SbSe2 [C2/m] was studied in HSE06+D3, where its lattice constant a equals 11.32 Å, its lattice constant b equals 4.023 Å, its lattice constant c equals 8.024 Å, its density equals 5.439 g/cm³, its mean distance to the nearest neighbour equals 2.499 Å and its β of the conventional cell equals 110.8 °.

rhombohedral BaSrSTe [R3m] was studied in LDA, where its mean electron mass equals 0.40 m_e.

tetragonal TaMoN [P4/nmm] was studied in PBEsol, where its density of states within about 0.2 eV of the Fermi level equals 0.264 states/eV per atom, its shear modulus (Hill average) equals 184.2 GPa, its Young's modulus (Hill average) equals 465.6 GPa, its elastic constant C11 equals 592.5 GPa, its elastic constant C12 equals 237.4 GPa and its elastic constant C13 equals 184.7 GPa.

tetragonal Mg6RuS6O2 [I4/mmm] was studied in HSE03 (remark: doubtful: differences from other cells or methods may come from unequal k-meshes, smearings or other settings), where its largest spin moment on one atom equals 1.329 μB.

Experiment gives ZnPo (F-43m) a volume of 31.39 Å³/atom (diffraction). ZnPo [P63mc] was studied in r2SCAN, where its volume equals 31.7 Å³/atom.

Within LAK, rhombohedral AuAlS2 [R3m] is found to have a mean electron mass of 0.21 m_e.

Within SevenNet-0 (machine-learned potential), trigonal Ga4B2As5Sb [P3m1] (remark: without LO-TO splitting) is found to have a top optical phonon of 570 cm-1.

cubic Rh7Li [Fm-3m] was studied in PBEsol, where its lowest optical phonon at the zone centre (negative if imaginary) equals 109.3 cm⁻¹.

tetragonal Fe2Pt5Zn [I4/mmm] was studied in r2SCAN, where its energy of formation equals -0.37 eV/atom.

L10 CoNi (started as P4/mmm) was studied in WC (remark: doubtful: it includes the strain energy of another functional's geometry), where its energy of formation equals 0.00 eV/atom.

Within PBEsol, orthorhombic Co5GaC2 [Immm] (-0.5% biaxial strain in the (001) plane) is found to have a density of states within about 0.4 eV of the Fermi level of 0.840 states/eV per atom, a largest spin moment on one atom of 0.941 μB and a mean in-plane stress, positive in tension of -1.747 GPa.

Within PBEsol, Mg2Cu [Fm-3m] (on the lattice of Mg2Ni) is found to have a bulk modulus of 64 GPa.

Within optB88-vdW, HfCrIr2 [P2/m] is found to have a calculated band gap of 0.00 eV.

ZnRhSi2 [Pmmn] was studied in r2SCAN (remark: doubtful: it includes the strain energy of another functional's geometry), where its energy of formation equals -0.28 eV/atom.

tetragonal LaFe2CoC [P4/mmm] was studied in HLE17, where its density of states within about 0.2 eV of the Fermi level equals 0.827 states/eV per atom, its spin polarisation near the Fermi level equals -88.21 % and its largest spin moment on one atom equals 2.627 μB.

Pd3Sb2Sn3 [R-3m] was studied in PET-OMAD-S (machine-learned potential), where its energy of formation equals -0.10 eV/atom.